Calculated properties

According to DFT-r2SCAN, ordered Mg0.2Cd0.8S0.4Se0.6 (space group No. 44) (-1.5% (001) biaxial strain) has an average volume per atom of 26.6 A^3/atom. At the DFT-HSE06 level, stannite Cu2CdSnS4 (space group I-42m) shows an average volume per atom of 21.5 A^3/atom. At the DFT-HSE06 level, Ba2MgV2O8 (space group No. 166) shows an average volume per atom of 14.6 A^3/atom. At the DFT-r2SCAN level, GdAuF6 (space group No. 148) (remark: doubtful: it relaxed to a cell whose proportions differ from the given one's by over 8%) shows an average volume per atom of 16.1 A^3/atom. At the PET-OMAD-S (machine-learned potential) level, NiCu2In (space group No. 123) shows an average volume per atom of 13.2 A^3/atom. According to SevenNet-l3i5 (machine-learned potential), 2H delafossite AuAlO2 has an average volume per atom of 11.5 A^3/atom. According to r2SCAN-L, NaSrRhF6 (space group No. 149) has an average volume per atom of 15.1 A^3/atom. At the rSCAN level, BaNbNO2 (space group No. 99) shows an average volume per atom of 14.7 A^3/atom. According to AM05, SrPdZn3 (space group No. 107) has an average volume per atom of 19.7 A^3/atom. According to DFT-HSE06, Zn3PdCu4 (space group No. 229) has an average volume per atom of 13.2 A^3/atom. According to DFT-PBEsol, AlInAsBi (space group No. 25) has an average volume per atom of 29.8 A^3/atom. At the HSE12 level, MgIn2SnN4 (space group No. 121) shows an average volume per atom of 14.6 A^3/atom. According to MACE-MPA-0 (machine-learned potential), Ca3CdO4 (space group No. 221) has an average volume per atom of 13.9 A^3/atom. According to WC, SrZrO2Te (space group No. 99) has an average volume per atom of 20.9 A^3/atom. According to PET-OMAD-S (machine-learned potential), Zr4AlC2As (space group P-6m2) has an average volume per atom of 16.5 A^3/atom. According to DFT-r2SCAN, SrLi2GeS2Se2 (space group No. 5) (-1% (001) biaxial strain) has an average volume per atom of 22.4 A^3/atom. According to optPBE-vdW, SrAu2Al2 (space group No. 139) has an average volume per atom of 22.1 A^3/atom. Measurements on Ba2BiSbO6 (R-3) at ambient pressure find a volume of 15.66 Å³/atom (diffraction). According to DFT-r2SCAN, Ba2BiSbO6 (space group No. 148) (at 2 gigapascals) has an average volume per atom of 15.5 A^3/atom. At the SCAN level, GaIn3N3As (space group P3m1) shows an average volume per atom of 17.0 A^3/atom. According to DFT (LDA), SrNi2Si2N (space group I4/mmm) has an average volume per atom of 14.0 A^3/atom. At the DFT-PBEsol level, ordered CdSe0.5Te0.5 (space group No. 115) (-1.5% [001] uniaxial strain) shows an average volume per atom of 31.1 A^3/atom. Experiment gives unstrained Ca3SiO (Pnma) a volume of 20.98 Å³/atom (diffraction). At the DFT-r2SCAN level, Ca3SiO (space group No. 74) (-1% (001) biaxial strain) shows an average volume per atom of 20.4 A^3/atom. According to EAM (force field), Zr2AgAl (space group No. 123) (+0.5% [110] uniaxial strain) has an average volume per atom of 20.6 A^3/atom. According to MACE-MPA-0+D3(BJ) (machine-learned potential), ordered K1.5Na0.5Te2O5 (space group No. 6) has an average volume per atom of 20.6 A^3/atom.